First-principles data

PBEsol predicts that ordered Ge0.75Si0.25O2 (space group P2/m) has a V/N of 9.0 Å³/atom. r2SCAN gives ZnTe (zinc telluride) (space group P6_422) a V/N of 25.7 Å³/atom. In the lab, ZnTe (F-43m) shows a volume of 28.22 Å³/atom (diffraction).